{"compound": "β-GaS", "space_group": "P63/mmc", "system": "sheet, 1 layer", "method": "PBE+D3(BJ)", "calculated band gap [eV]": 2.55, "lab value": "GaS (hexagonal layered, P63/mmc): optical gap 3.02 eV (few layers, film, 2 layers, UV-visible absorption spectroscopy)"}
{"compound": "ScAlN2", "space_group": "C2/m, #12", "system": "(010) surface plane, 7.6 Å thin film", "method": "revPBE", "calculated band gap [eV]": 0.70}